Simulation summary

* TiRu3Al2 (Cmmm), (010) facet, 12.7 Å film: hybrid DFT (HSE06) calculated energy band gap 0.00 eV
* PdV2Te6 (C2/m), 2D sheet, 2 layers: HSE06+D3(BJ) calculated energy band gap 0.00 eV
* GdSi (Pnma), (010) surface, 5.8 Å film: HISS calculated energy band gap 0.00 eV
* Mg4CdBeS3Te3 (Cm): hybrid DFT (HSE06) calculated energy band gap 2.72 eV
* Mg2Cd2ZnS5 (Imm2), (100) facet, 8.0 Å film: HSE12s+SOC calculated energy band gap 3.33 eV
* Pd3PtZnCd (I4/mmm): r2SCAN+SOC calculated energy band gap 0.00 eV
* LaPt, slab model of the (110) surface, about 13 Å thick, with Sc for the outermost La: HISS calculated energy band gap 0.00 eV
* La3PSe2 (C2/m), (010) facet, 6.4 Å film: DFT (r2SCAN) calculated energy band gap 0.00 eV
* SrPtAl2 (R-3m), (11-20) surface, 4.3 Å film: hybrid DFT (HSE06) calculated energy band gap 0.00 eV
* Ti3Nb2Ru5 (P4/mmm), (110) surface, 4.3 Å film: DFT-LDA calculated energy band gap 0.00 eV
* Ti2NbCo, slab model of the (110) surface, about 8 Å thick (on the ordered crystal's own axes), with Ir for the outermost Co: DFT (r2SCAN) calculated energy band gap 0.00 eV
* Au3Ag2CuIn2 (Cm), (010) surface, 7.5 Å film: vdW-DF3-opt1 calculated energy band gap 0.00 eV
* Pd7SnP2 (Fmmm), (110) facet, 5.9 Å film: hybrid DFT (HSE06) calculated energy band gap 0.00 eV
* Mo2Sb3 (C2/m), (100) facet, 5.9 Å film: r2SCAN+SOC calculated energy band gap 0.00 eV
* InGaSe3 (Cmc2_1): r2SCAN+rVV10 calculated energy band gap 1.39 eV
* Ba4CuAu2 (C2/m): hybrid DFT (HSE06) calculated energy band gap 0.00 eV
* VIrCuGa, slab model of the (110) surface, about 10 Å thick, with Mn for the outermost Cu: DFT (r2SCAN) calculated energy band gap 0.00 eV
* RhCu4Ag4 (I4/mmm): v2-sregTM calculated energy band gap 0.00 eV
* Al5As3Sb2 (Cm), (010) facet, 6.2 Å film: hybrid DFT (HSE06) calculated energy band gap 0.73 eV
* TiTaNbRh (F-43m): hybrid DFT (HSE06) calculated energy band gap 0.00 eV
* LaTiGe (P4/nmm): DFT (r2SCAN) calculated energy band gap 0.00 eV
* Fr2BiF6, slab model of the (10-11) surface, about 8 Å thick (on the ordered crystal's own axes): HISS calculated energy band gap 0.00 eV
* Ti4Sb4Te3Se (C2): SCAN+rVV10 calculated energy band gap 0.00 eV
* V3Rh7 (C2/m): HSEsol calculated energy band gap 0.00 eV
* Sr3SSe2 (P-3m1), (11-20) surface, 10.8 Å film: r2SCAN+D3(BJ)-ATM calculated energy band gap 2.21 eV
* La3RhNi2Sn3 (P-62m), (10-10) facet, 19.2 Å film: hybrid DFT (HSE06) calculated energy band gap 0.00 eV
* Cd3ZnSe3Te (Cm), (010) facet, 10.7 Å film: HISS calculated energy band gap 2.60 eV
* In4GaAs5 (I-4m2), (100) facet, 6.4 Å film: hybrid DFT (HSE06) calculated energy band gap 0.88 eV; vs expt.: In0.8Ga0.2As (alloy, zinc blende, F-43m): band gap = 0.52 eV (film, 300 K, photoluminescence)
* Mn2ZnGa (Fm-3m), (110) surface, 4.1 Å film: hybrid DFT (HSE06) calculated energy band gap 0.00 eV
* ZrAg4 (Immm), (001) facet, 14.5 Å film: hybrid DFT (HSE06) calculated energy band gap 0.00 eV
* AgGaP2Se4S2 (C2): DFT-LDA calculated energy band gap 0.57 eV
* Hf4CN (I4_1md), (100) facet, 7.5 Å film: BEEF-vdW calculated energy band gap 0.00 eV